First-principles data

When Y-211 (Y-211) is calculated with r2SCAN+U, the length of lattice vector a is 12.169 Å, the cell parameter along the b axis is 5.665 Å and the lattice constant c is 7.154 Å. In experiments on it, a = 12.188, b = 5.662, c = 7.132 Å (diffraction, on the paper's own axes).
We ran AM05 on Mg2Pb in Fm-3m and found that its length of lattice vector a is 6.850 Å. Measurements on it find a = 6.84 Å (fluorite type).
When gallium chloride (GaCl$_3$) in C2/m is calculated with revPBE (remark: it relaxed far from the starting structure), the length of lattice vector a is 13.394 Å, the cell parameter along the b axis is 9.926 Å, the lattice constant c is 8.300 Å and the interaxial angle β is 127.42 °.
We ran BLYP on tantalum(III) chloride (TaCl$_3$) in C2/m (remark: it relaxed far from the starting structure) and found that its length of lattice vector a is 6.427 Å, its cell parameter along the b axis is 10.108 Å, its lattice constant c is 10.877 Å and its interaxial angle β is 98.27 °.